{"formula": "Cs2ZnSnSe4", "sg": "#132", "xc": "r2SCAN+rVV10", "atomic volume [Å³/atom]": 31}
{"formula": "Ti2Si", "sg": "#62", "xc": "r2SCAN", "atomic volume [Å³/atom]": 16}
{"formula": "LiBaPdAlS4", "sg": "I-4", "xc": "HSE06", "atomic volume [Å³/atom]": 22}
{"formula": "LiTaW3Te2S6", "sg": "#194", "xc": "r2SCAN", "atomic volume [Å³/atom]": 20}
{"formula": "Tc3NiPd2", "sg": "#11", "xc": "r2SCAN", "atomic volume [Å³/atom]": 14}
{"formula": "Sn5Te6", "sg": "#166", "xc": "r2SCAN", "atomic volume [Å³/atom]": 33}
{"formula": "nickel diphosphide (NiP2)", "sg": "#62", "xc": "r2SCAN", "atomic volume [Å³/atom]": 15, "observed": "NiP2 (C2/c): volume = 14.50 Å³/atom (diffraction)"}
{"formula": "Hf9N8Te8", "sg": "Pmm2", "xc": "r2SCAN", "atomic volume [Å³/atom]": 23}
{"formula": "Ni7Al6Si2", "sg": "#166", "xc": "r2SCAN", "atomic volume [Å³/atom]": 12}
{"formula": "MgTaNb2", "sg": "#129", "xc": "r2SCAN+rVV10", "atomic volume [Å³/atom]": 19}
{"formula": "InTi5O4Te2", "sg": "#123", "xc": "r2SCAN", "atomic volume [Å³/atom]": 17}
{"formula": "MoGeSi", "sg": "#62", "xc": "r2SCAN", "atomic volume [Å³/atom]": 15}